## Li2InBiCl6 (space group R-3)
PBEsol results
computed smallest direct gap: 2.663 eV

## InB3N3P (space group R3m, no. 160)
evGW@r2SCAN results
computed smallest direct gap: 1.496 eV

## ordered Zn0.5Cd0.5Te (space group P3m1, no. 156)
HSE06 results
computed smallest direct gap: 0.305 eV

## PbSWO6 (space group P3, no. 143)
optB88-vdW results
computed smallest direct gap: 2.703 eV

## ordered Cd0.25Zn0.75O (space group P-4m2, no. 115), uniaxially strained by +1% along [001]
WC results
computed smallest direct gap: 0.182 eV
experiment: Cd0.25Zn0.75O (alloy, P63mc): band gap 2.46 eV (film, near-band-edge luminescence)

## ordered Hf0.5Zr0.5O2 (space group Cmmm, no. 65), +1.5% (100) biaxial strain, out-of-plane dimension fixed
PBE0 results
computed smallest direct gap: 5.942 eV

## ZrSn2S4Se2 (space group P3m1, no. 156), uniaxially strained by +3% along [11-20]
optB88-vdW results
computed smallest direct gap: 0.932 eV

## AgCuMgSnTe4 (space group I-4, no. 82), uniaxially strained by +2% along [001]
evGW0@r2SCAN results
computed smallest direct gap: 0.617 eV

## CdTa2O6 (space group Imm2, no. 44)
r²SCAN results
computed smallest direct gap: 3.219 eV

## ZnAl2Se4 (space group I-42m, no. 121)
HSE06 results
computed smallest direct gap: 3.080 eV
experiment: ZnAl2Se4 (I-4): band gap 3.52 eV (13 K, optical energy gap)

## AgSeO3 (space group P2_1/m, no. 11), under biaxial strain of +1.5% in the (001) plane
TM results
computed smallest direct gap: 1.118 eV

## NaLiTe (space group P4_2/mmc, no. 131)
RS-DDH results
computed smallest direct gap: 3.714 eV

## InAl5PAs5 (space group Pmm2), at 2 GPa
HSE06 results
computed smallest direct gap: 2.036 eV

## Rb2NbSeCl5 (space group I4mm, no. 107), under 4 GPa
HSE06 results
computed smallest direct gap: 2.334 eV

## LiO (space group P-62m, no. 189), uniaxially strained by +3% along [1-100]
HSE06 results
computed smallest direct gap: 5.085 eV
experiment: unstrained LiO (P63/mmc): optical gap 3.0 eV (powder, 295 K, UV/Vis diffuse reflectance)

## NaInS2 (space group R-3m, no. 166)
PBEsol results
computed smallest direct gap: 2.004 eV

## tetragonal rutile SnO2
HSE06 results
computed smallest direct gap: 2.927 eV
energy relative to the Pnma structure: -181.1 meV/atom
experiment: band gap 3.6 eV (bulk)

## GaAlS3 (space group R32, no. 155)
HSE06 results
computed smallest direct gap: 2.656 eV

## GePb2Si2C4Sn (space group P1), +1% uniaxial strain along [001], other dimensions held
PBEsol results
computed smallest direct gap: 0.477 eV

## BaSnO3 (space group R-3c, no. 167)
QSGW results
computed smallest direct gap: 3.752 eV
experiment: BaSnO3 (cubic perovskite, Pm-3m): smallest direct gap 3.5 eV (approximate)

## ScGa2AlN4 (space group P-4m2, no. 115), under biaxial strain of -3% in the (110) plane
rSCAN results
computed smallest direct gap: 3.135 eV

## AgInAt4 (space group I-4, no. 82), under biaxial strain of +1.6% in the (001) plane
HSE06 results
computed smallest direct gap: 2.205 eV

## K2HfH6 (space group P-62m, no. 189), +1.5% (0001) biaxial strain, out-of-plane dimension fixed
N12-SX results
computed smallest direct gap: 5.319 eV

## La2H2ClI3 (space group P3m1, no. 156)
LDA (VWN) results
computed smallest direct gap: 2.973 eV

## Pb2Cd2S3Te (space group Cm, no. 8), uniaxially strained by +0.8% along [010]
SCAN results
computed smallest direct gap: 1.355 eV

## Sc2Te3 (space group R-3, no. 148)
DD-r2SCANH+SOC results
computed smallest direct gap: 0.781 eV

## BaNb2O6 (space group C2/m, no. 12)
evGW0@PBEsol results
computed smallest direct gap: 5.998 eV
experiment: BaNb2O6 (C2221): band gap 3.84 eV (powder, diffuse reflectance)

## Rb2CsIrO6 (space group Fm-3m, no. 225)
SCAN0 results
computed smallest direct gap: 2.231 eV
median energy of the optical transitions: 3.800 eV

## YOBr (space group R-3m), on the lattice of YOCl
DSH results
computed smallest direct gap: 6.556 eV

## Ba3SiO5 (space group P-43m, no. 215)
GW (G0W0@HSE06) results
computed smallest direct gap: 4.912 eV

## Li2PbSe3 (space group Imm2, no. 44)
r²SCAN results
computed smallest direct gap: 0.863 eV

## Mg3BN3 (space group P4/mmm), +1.5% biaxial strain in the (001) plane
r2SCAN0 results
computed smallest direct gap: 2.378 eV
energy relative to the unstrained cell: 4.144 meV/atom
mean in-plane stress, positive in tension: 4.329 GPa